When TiNiAgAl (F-43m) is calculated with PET-OMat-S (machine-learned potential), the Hill shear modulus is 30.73 GPa, the VRH-averaged elastic modulus E is 85.34 GPa, the C11 is 198.9 GPa, the C12 is 62.04 GPa, the C13 is 122.3 GPa and the C33 is 139.5 GPa.

We ran r²SCAN on Y2GaAlN4 (C2/m) and found that its Hill shear modulus is 74.95 GPa, its VRH-averaged elastic modulus E is 199.5 GPa, its Poisson's ratio νH in the Hill approximation is 0.331, its aggregate compressional wave velocity VP is 7.106 km/s and its vt (polycrystal) is 3.573 km/s.

We ran PET-MAD-S 1.6 (machine-learned potential) on CdZn3S3Se (Amm2) and found that its Hill shear modulus is 26.34 GPa, its VRH-averaged elastic modulus E is 69.74 GPa, its Poisson's ratio νH in the Hill approximation is 0.324, its aggregate compressional wave velocity VP is 4.678 km/s, its vt (polycrystal) is 2.388 km/s and its θD from elastic constants is 285.4 K.

We ran PET-MAD-S 1.6+D3(BJ) (machine-learned potential) on PoAsBr (P3m1) and found that its Hill shear modulus is 18.39 GPa, its VRH-averaged elastic modulus E is 47.11 GPa, its C11 is 65.55 GPa, its C12 is 19.46 GPa, its C13 is 24.81 GPa and its C33 is 53.47 GPa.

We ran PET-OMat-S (machine-learned potential) on TiRhCoTl (I-4m2) and found that its Hill shear modulus is 37.82 GPa, its VRH-averaged elastic modulus E is 104.8 GPa, its maximum zone-centre vibrational frequency of the computational cell is 235.7 cm^-1, its Poisson's ratio νH in the Hill approximation is 0.385, its aggregate compressional wave velocity VP is 4.285 km/s and its vt (polycrystal) is 1.852 km/s.

When KRuF6 (R-3) is calculated with PET-OMat-S (machine-learned potential), the Hill shear modulus is 6.01 GPa, the VRH-averaged elastic modulus E is 15.96 GPa, the C11 is 23.94 GPa, the C12 is 12.99 GPa, the C13 is 9.06 GPa and the C33 is 29.06 GPa.

When o-zirconium(IV) nitride is calculated with MACE-MPA-0 (machine-learned potential), the Hill shear modulus is 79.82 GPa, the VRH-averaged elastic modulus E is 209.2 GPa, the Poisson's ratio νH in the Hill approximation is 0.310, the aggregate compressional wave velocity VP is 6.862 km/s, the vt (polycrystal) is 3.597 km/s and the θD from elastic constants is 513.7 K. When Zr3N4 (Pnma) is measured, the Young's modulus is 171.5 GPa (film, mean of five paired hardness and modulus readings).

When Fe7InCN (P42/mmc) is calculated with MACE-MPA-0 (machine-learned potential), the Hill shear modulus is 88.19 GPa, the VRH-averaged elastic modulus E is 229.7 GPa, the maximum zone-centre vibrational frequency of the computational cell is 593.9 cm^-1, the energy relative to the F-43m ordering is -8.977 meV/atom, the Poisson's ratio νH in the Hill approximation is 0.302 and the aggregate compressional wave velocity VP is 6.283 km/s.

We ran PET-OMAD-S (machine-learned potential) on ordered Si0.5Ge0.5 (I-4) and found that its Hill shear modulus is 45.43 GPa, its VRH-averaged elastic modulus E is 113.7 GPa, its C11 is 128.1 GPa, its C12 is 45.89 GPa, its C13 is 54.51 GPa and its C33 is 120.1 GPa.

When Ni3GeSe4 (Pc) is calculated with MACE-MPA-0 (machine-learned potential), the Hill shear modulus is 14.07 GPa, the VRH-averaged elastic modulus E is 39.61 GPa, the maximum zone-centre vibrational frequency of the computational cell is 247.9 cm^-1, the energy relative to the I-42m ordering is 21.91 meV/atom, the Poisson's ratio νH in the Hill approximation is 0.408 and the aggregate compressional wave velocity VP is 3.908 km/s.

We ran PET-MAD-S 1.6 (machine-learned potential) on Y4Rh3Pt (P4/mmm) and found that its Hill shear modulus is 37.31 GPa, its VRH-averaged elastic modulus E is 99.71 GPa, its C11 is 151.2 GPa, its C12 is 76.83 GPa, its C13 is 75.96 GPa and its C33 is 152.4 GPa.

We ran EAM (force field) on Co2CuAl (P4/mmm) and found that its Hill shear modulus is 35.55 GPa, its VRH-averaged elastic modulus E is 93.95 GPa, its C11 is 106.9 GPa, its C12 is 81.61 GPa, its C13 is 73.09 GPa and its C33 is 120.5 GPa.

We ran SevenNet-l3i5 (machine-learned potential) on CuMgAlSe3 (Cm) and found that its Hill shear modulus is 19.53 GPa, its VRH-averaged elastic modulus E is 52.51 GPa, its Poisson's ratio νH in the Hill approximation is 0.345, its aggregate compressional wave velocity VP is 4.488 km/s, its vt (polycrystal) is 2.185 km/s and its θD from elastic constants is 254.1 K.

When TiAl7 (Fm-3m) is calculated with HSEsol (remark: doubtful), the Hill shear modulus is 33.95 GPa, the VRH-averaged elastic modulus E is 91.61 GPa, the C44 is 36.24 GPa, the Poisson's ratio νH in the Hill approximation is 0.349, the aggregate compressional wave velocity VP is 6.857 km/s and the vt (polycrystal) is 3.302 km/s.

When Mn2FePd6 (Fmmm) is calculated with MACE-MPA-0 (machine-learned potential) (remark: not the ground state), the Hill shear modulus is 49.56 GPa, the VRH-averaged elastic modulus E is 134.1 GPa, the Poisson's ratio νH in the Hill approximation is 0.353, the aggregate compressional wave velocity VP is 4.702 km/s, the vt (polycrystal) is 2.242 km/s and the θD from elastic constants is 304.1 K.

When Cs2TiClBr5 (I4mm) (using the Cs2HfClBr5 cell parameters) is calculated with GGA-PBEsol, the Hill shear modulus is 4.86 GPa, the VRH-averaged elastic modulus E is 12.13 GPa, the C11 is 14.51 GPa, the C12 is 3.46 GPa and the C13 is 5.77 GPa.

When HfZrS2Se2 (P2/m) is calculated with r2SCAN+D3(BJ), the Hill shear modulus is 25.28 GPa, the VRH-averaged elastic modulus E is 61.62 GPa and the Poisson's ratio νH in the Hill approximation is 0.219.

When TlSbF6 (R-3m) (started as C2/m) is calculated with LDA, the Hill shear modulus is 11.18 GPa, the VRH-averaged elastic modulus E is 30.45 GPa, the C11 is 65.78 GPa, the C12 is 30.52 GPa and the C13 is 17.47 GPa.

When Ga2CS (P-4m2) is calculated with PET-OMat-S (machine-learned potential), the Hill shear modulus is 63.35 GPa, the VRH-averaged elastic modulus E is 156.4 GPa, the C11 is 218.1 GPa, the C12 is 17.55 GPa, the C13 is 61.47 GPa and the C33 is 166.2 GPa.

When Co2ZnSn4 (R-3m) is calculated with PET-OMat-S (machine-learned potential), the Hill shear modulus is 32.65 GPa, the VRH-averaged elastic modulus E is 86.74 GPa, the C11 is 125.7 GPa, the C12 is 61.87 GPa, the C13 is 58.80 GPa and the C33 is 148.7 GPa.

When YInSe3 (R3m) is calculated with PET-OMAD-S+D3(BJ) (machine-learned potential), the Hill shear modulus is 20.30 GPa, the VRH-averaged elastic modulus E is 53.03 GPa, the C11 is 78.56 GPa, the C12 is 30.85 GPa, the C13 is 29.37 GPa and the C33 is 74.99 GPa.

We ran SevenNet-0 (machine-learned potential) on TaWCo9Cu (R3m) and found that its Hill shear modulus is 58.26 GPa, its VRH-averaged elastic modulus E is 160.2 GPa, its C11 is 313.0 GPa, its C12 is 200.1 GPa, its C13 is 153.5 GPa and its C33 is 294.0 GPa.

We ran CHGNet 0.3.0 (machine-learned potential) on ReAl (Pm-3m) (using the MnAl cell parameters) and found that its Hill shear modulus is 91.09 GPa, its VRH-averaged elastic modulus E is 255.6 GPa, its C11 is 508.8 GPa, its C12 is 402.4 GPa, its C44 is 130.6 GPa and its Poisson's ratio νH in the Hill approximation is 0.403.

When cuprous nitride (Pm-3m) is calculated with GGA-PBEsol, the Hill shear modulus is 42.21 GPa, the VRH-averaged elastic modulus E is 114.5 GPa, the C11 is 279.7 GPa, the C12 is 59.75 GPa, the C44 is 19.33 GPa and the Poisson's ratio νH in the Hill approximation is 0.356.